Calculated properties

Formula, Space group, expt., Functional, Result
Rb2NaCrH6, Fm-3m, -, r²SCAN, calculated minimum direct energy gap 3.01 eV
TlCrTeO6, P-31c, -, HSE06, calculated minimum direct energy gap 1.77 eV; calculated SOC-corrected band gap 1.73 eV
LiCa2InGe2, Pnma, -, HSE06, calculated minimum direct energy gap 0.32 eV; calculated SOC-corrected band gap 0.29 eV; calculated SOC-corrected minimum direct gap 0.29 eV
NaUO3Cl, P2_1/m, -, HSE06, calculated minimum direct energy gap 3.88 eV; calculated SOC-corrected band gap 3.38 eV; calculated SOC-corrected minimum direct gap 3.43 eV
scheelite LuPO4, -, "LuPO4 (I41/amd): band gap 8.3 eV, optical gap 8.6 eV (host exciton creation energy)", HSE06, calculated minimum direct energy gap 7.91 eV; calculated SOC-corrected band gap 7.84 eV
Cs3Na2NpCl9, P-3m1, -, r2SCAN+U, calculated minimum direct energy gap 1.63 eV; calculated SOC-corrected band gap 1.53 eV
C16H12N2O, P1, -, HSE06, calculated minimum direct energy gap 3.81 eV; calculated SOC-corrected band gap 3.78 eV
Na6GaAs3, P-1, -, HSE06, calculated minimum direct energy gap 1.33 eV; calculated SOC-corrected band gap 1.29 eV